First-principles data

Crystal & Symmetry & Method & Computed bandgap energy [eV] & experimental value \\
\hline
double perovskite IrCeSr2O6 & - & r2SCAN & 0.00 & band gap 0.3 eV (activation fit to high-temperature resistivity) \\
Ti3N2 & Immm, no. 71 & r2SCAN & 0.00 & - \\
In2MgN2 & P63/mmc, no. 194 & HSE06 & 1.14 & - \\
corundum-type Ti2O3 & R-3c, no. 167 & HSE06 & 0.42 & band gap 0.1 eV (corundum, approximate, low-temperature insulating phase) \\
Cr3NiP4 & Pm & r2SCAN & 0.00 & - \\
ordered Hf0.25Ti0.75N & Cmmm, no. 65 & LDA & 0.00 & - \\
InSc31Sr16O64 & Cm, no. 8 & HSE06 & 4.52 & - \\
Mg3HgTe4 & P-43m & DD-r2SCANH with spin-orbit coupling & 2.10 & - \\